## ordered W0.25Mo0.75S2 in Imm2, biaxially strained by -1% in the (010) plane
PBE+D3(BJ) results
remark: doubtful
mean electron mass: 0.53 m_e

## Zr2MoN3 in P-3m1
r2SCAN results
density of states within about 0.2 eV of the Fermi level: 0.504 states/eV per atom

## CaMgAsCl in Pmm2
PET-OMat-S (machine-learned potential) results
energy of formation: -1.3 eV/atom

## wurtzite magnesia in P63mc
GW (G0W0 from PBE) results
calculated smallest direct gap: 5.673 eV
lab value: MgO (rock-salt, Fm-3m): band gap = 7.8 eV (approximate)

## VHf2N3 in P-3m1, +2.4% biaxial (11-20) strain at constant perpendicular cell length
MACE-MPA-0 (machine-learned potential) results
energy relative to the unstrained cell: 21.27 meV/atom
mean in-plane stress, positive in tension: 12.34 GPa

## LiAgB2H8 in P3m1
PET-MAD-S 1.6 (machine-learned potential) results
lowest optical phonon at the zone centre (negative if imaginary): -411.3 cm⁻¹

## TaTiO4 in P-4m2
PBE results
volume: 11 Å³/atom

## C15 MgZn2 in Fd-3m
WC results
density of states within about 0.2 eV of the Fermi level: 0.239 states/eV per atom

## aluminum nitride, biaxially strained by -1.5% in the (11-20) plane
rSCAN results
energy relative to the unstrained cell: 6.379 meV/atom
mean in-plane stress, positive in tension: -6.468 GPa

## In8Te2Se3S3 in P3m1
r²SCAN+rVV10 results
volume: 30 Å³/atom

## rutile-type silicon dioxide
PBE results
calculated smallest direct gap: 5.013 eV
lab value: optical gap = 8.75 eV (single crystal, 290 K, optical absorption threshold)

## skutterudite iron triantimonide, [111] axis strained uniaxially by -1.6%
PBE results
net moment: 0.2 μB/atom